According to PBE, Hf3SiO8 (Fmm2) (on the lattice of Hf3TiO8) has a hole mass (harmonic mean over directions) of 2.102 m_e.

According to SevenNet-l3i5 (machine-learned potential), HgSiF$_6$ (P4/mmm) (remark: doubtful: it includes the strain energy of another functional's geometry) has an energy of formation of -2.11 eV/atom.

According to PBE+U, HfZr$_2$TiO$_8$ (Pmm2) has a calculated band gap of 2.44 eV.

At the LAK level, Sb$_{10}$Te$_3$ (R$\bar{3}$m) ((0001) biaxial strain, ε = +3%) shows a density of states within about 0.4 eV of the Fermi level of 0.212 states/eV per atom.

At the PBE level, Bi$_2$TaSe$_3$ (P3m1) shows a density of states within about 0.4 eV of the Fermi level of 0.549 states/eV per atom.

According to PET-OMAD-S (machine-learned potential), YAlN$_2$ (P3m1) has a lowest optical phonon at the zone centre (negative if imaginary) of 156.1 cm⁻¹.

At the SevenNet-0 (machine-learned potential) level, beta-Co shows a shear modulus (Hill average) of 56.43 GPa, a Young's modulus (Hill average) of 146.8 GPa, an elastic constant C11 of 168.5 GPa, an elastic constant C12 of 99.43 GPa, an elastic constant C44 of 78.41 GPa and a Poisson's ratio (Hill average) of 0.300. Experimentally, it has a Young's modulus of 199.7 GPa (β (fcc), 298 K), a C11 of 225 GPa (298 K), a C12 of 160 GPa (298 K), a C44 of 92 GPa (298 K) and a Poisson's ratio of 0.337 (β (fcc), 298 K). Experimentally, Co (P63/mmc) has a shear modulus of 76.532 GPa.

According to revTPSS, Hf$_2$Zr$_3$CN$_4$ (I4mm) has a calculated band gap of 0.00 eV.

According to PET-OMat-S (machine-learned potential), W$_2$Mo$_2$GeSi$_7$ (P4mm) ((001) biaxial strain, ε = -1.2%) has a volume of 13.6 Å³/atom.

At the MS2 level, Si5C4Ge (R3m) (remark: doubtful) shows a density of states within about 0.2 eV of the Fermi level of 0.181 states/eV per atom.

At the r2SCAN level, Cu$_2$AlGaO$_4$ (Imm2) shows a volume of 10.4 Å³/atom.

According to PBEsol, In$_2$Al$_2$As$_2$SbP (P1) (ordered P1 structure with 67% unlike-atom pairs) (remark: doubtful: it includes the strain energy of another functional's geometry) has an energy of formation of -0.25 eV/atom.

At the PBEsol level, TiSn$_3$O$_8$ (P2) shows a volume of 11.5 Å³/atom.

At the PBE level, Ag$_2$CuSn (P2$_1$/m) ((001) biaxial strain, ε = +1.2%) (remark: doubtful) shows an energy relative to the unstrained cell of 0.740 meV/atom.

According to r2SCAN, TiMo$_3$N$_4$ (P$\bar{6}$m2) has a volume of 9.9 Å³/atom.

According to PBE, ScCoTe (P-43m) (remark: doubtful) has a density of states within about 0.4 eV of the Fermi level of 0.609 states/eV per atom.